Computed values

Task: estimate the r2SCAN result for K$_3$As$_7$ (Cmc2$_1$, #36).
Answer: cell volume per atom 34.5 Å3/atom

Task: estimate the PBEsol result for AgNb3Ru3Te8 (R3).
Answer: cell volume per atom 23.6 Å3/atom

Task: estimate the r2SCAN result for LiBe (Fd$\bar{3}$m, #227).
Answer: cell volume per atom 11.1 Å3/atom

Task: estimate the r2SCAN+rVV10 result for PbSnW$_2$O$_8$ (C2, #5).
Answer: cell volume per atom 14.7 Å3/atom

Task: estimate the HSE06 result for Ca3Lu2Ta2Mo3O20 (C2/c).
Answer: cell volume per atom 12.7 Å3/atom

Task: estimate the r2SCAN result for CdZnAs$_2$ (Pca2$_1$, #29).
Answer: cell volume per atom 21.7 Å3/atom

Q: What does r2SCAN give for Li10Au3Ge3Te2 (R3m)?
A: The cell volume per atom is 17.5 Å3/atom.

Task: estimate the r2SCAN+D4 result for antimony(III) oxide fluoride (SbOF) (P2$_1$/c, #14).
Answer: cell volume per atom 16.1 Å3/atom
In the lab, SbOF (Pnma) shows a volume of 16.62 Å³/atom (diffraction).

Task: estimate the PBEsol result for ScCoGa2Al11 (P4mm).
Answer: cell volume per atom 16.0 Å3/atom

Q: What does r2SCAN give for YMnCo$_4$ (P$\bar{6}$m2, #187)?
A: The cell volume per atom is 14.3 Å3/atom.

Task: estimate the r2SCAN+rVV10 result for In4SbTe3 (Pm-3m).
Answer: cell volume per atom 29.2 Å3/atom

Q: What does r2SCAN+rVV10 give for La$_2$Bi$_{12}$O$_{14}$(TeO$_3$)$_4$TeSe$_2$ (Fmm2, #42)?
A: The cell volume per atom is 17.2 Å3/atom.

Q: What does r2SCAN give for defect chalcopyrite manganese gallium sulfide?
A: The cell volume per atom is 21.9 Å3/atom.
Measurements on MnGa2S4 (C2/c) find a volume of 20.77 Å³/atom (diffraction).

Task: estimate the r2SCAN result for NaLiYScSeS$_3$ (R3m, #160).
Answer: cell volume per atom 21.0 Å3/atom

Task: estimate the HSE06 result for Bi2HfO4F2 (I4/mmm).
Answer: cell volume per atom 13.2 Å3/atom

Task: estimate the r2SCAN result for Sc$_2$MgB$_2$O$_2$ (R$\bar{3}$m, #166).
Answer: cell volume per atom 10.2 Å3/atom